DFT results

the (110) AuSbTe surface (C2/c, #15) (12.6 Å film) was studied in HSE12, where its calculated E_gap equals 0.84 eV.
Within DFT-r2SCAN, a Pb substitutional on Na in NaBeAs (P63/mmc, #194) (1 in 8) is found to have a calculated largest energy gap near the Fermi level of 1.087 eV and a calculated energy gap between occupied and unoccupied states of 0.000 eV.
Zr2WSi2 (P4/mbm, #127) was studied in DFT-r2SCAN, where its bulk modulus equals 181 GPa.
Within DFT-HSE06, Y4Ni2Ru2Ga (Cm) is found to have a calculated E_gap of 0.00 eV.
the (010) La2MnNiO6 surface (P21/c, #14) (5.4 Å film) was studied in DFT-HSE06, where its calculated E_gap equals 2.04 eV. As measured, La2MnNiO6 (P21/c) has an optical gap of 1.42 eV (assuming direct allowed transitions, at an unstated temperature, from a Tauc plot of absorption, on a polycrystal).
Within DFT-r2SCAN, the (100) CaRuBN surface (P4/nmm, #129) (7.1 Å film) is found to have a calculated E_gap of 0.00 eV.
An Al substitutional on Y (site 2 of 2) in Gd3YO6 (R-3, #148) (1 in 4) was studied in DFT-r2SCAN, where its calculated largest energy gap near the Fermi level equals 4.080 eV and its calculated energy gap between occupied and unoccupied states equals 4.080 eV.
HfZrTiPtAu2Al3 (Pm, #6) was studied in r²SCAN-L (remark: doubtful: it includes the strain energy of another functional's geometry), where its E_form equals -0.70 eV atom⁻¹.
Within MACE-MPA-0 (machine-learned potential), an O substitutional on N (site 3 of 6) in Hf2Zr2N3 (Cm, #8) (1 in 18) is found to have a ΔE_sub of -1.55 eV.
Within DFT-r2SCAN, the (100) surface of Ba2MgBi2 (Cmc21) (5.0 Å film) is found to have an E_vac − E_VBM of 2.76 eV.
Within LAK, a Ge substitutional on Al in SrBi2Al2O7 (R32, #155) (1 in 8) (remark: doubtful: it includes the strain energy of another functional's geometry) is found to have a ΔE_sub of 5.12 eV.
the (111) Nb surface (Fd-3m, #227) (6.6 Å film) was studied in MACE-MPA-0 (machine-learned potential), where its E_surf equals 1.96 J/m2. Experiment gives Nb (Im-3m) a mean surface energy of 2.1 J/m² (high temperature, printed temperature unit doubtful).
Mn substituting for Si (site 2 of 2) in 4H-SiC (P63mc) (1 in 16) was studied in DFT-PBEsol, where its ΔE_sub equals 3.09 eV.
Within DFT (LDA), a N substitutional on S in Zr2PS2 (R-3m, #166) (1 in 14) (remark: doubtful: it includes the strain energy of another functional's geometry) is found to have a ΔE_sub of 0.74 eV.
Neutral antisite Mo on the Cu sublattice (next to 4 Cu, 4 Mo and 4 Pt) in Mo3Pt2Cu3 (P-4m2, #115) (32-atom cell) was studied in BLYP, where its density of states within about 0.4 eV of the Fermi energy equals 0.660 states/eV per atom.
YHfCoAs2 (P63mc, #186) was studied in HISS+SOC, where its calculated direct band gap equals 0.253 eV.
AcHO2 (P21, #4) was studied in DFT-HSE06, where its shortest interatomic distance equals 0.965 Å.
Sb2Te2Se3 (C2/m, #12) was studied in SevenNet-l3i5+D3(BJ) (machine-learned potential) (remark: doubtful: it relaxed to a cell whose proportions differ from the given one's by over 8%), where its Hill-averaged shear modulus GH equals 8.22 GPa, its modulus of elasticity (Hill average) equals 20.95 GPa, its highest Γ-point phonon frequency of the simulation cell equals 215.1 cm^-1, its alloy formation enthalpy from the C2/m parent compounds Sb2Te5 and Sb2Se5 equals -24.27 meV/atom and its Poisson's ratio (Voigt–Reuss–Hill average) equals 0.275.
Within DFT-HSE06, MgLaAgSi2 (I-4m2, #119) (remark: doubtful: it includes the strain energy of another functional's geometry) is found to have an E_form of -0.51 eV atom⁻¹.
Within PET-OMAD-S+D3(BJ) (machine-learned potential), a neutral vacant Se site (site 2 of 2) in Zn6S2Se3Te (P-4m2, #115) (24-atom cell, from the pure elements) is found to have an E_form of 3.45 eV.
Y3Ag3Si2Ge (P-62m) was studied in DFT-r2SCAN, where its unit-cell edge length a equals 7.067 Å, its c equals 4.214 Å, its mass density equals 6.552 g/cc, its mean nearest-neighbour (NN) spacing equals 2.772 Å and its average bond length from Ag to its 12 closest atoms equals 3.061 Å.
Within DFT-r2SCAN, a N substitutional on O in double perovskite Ba2NiOsO6 (1 in 24) is found to have a unit-cell edge length a of 8.038 Å, an average of the 2 shortest interatomic distances from the doping site of 1.920 Å and a change in average atomic volume of 0.081 %.
Y2C3N6 (C2/m, #12) was studied in DFT-r2SCAN, where its calculated largest energy gap near the Fermi level equals 2.780 eV and its calculated energy gap between occupied and unoccupied states equals 2.780 eV.
InSnGaTe3 (Fmm2, #42) was studied in PET-OMAD-S (machine-learned potential), where its volume equals 28.2 Å³/atom.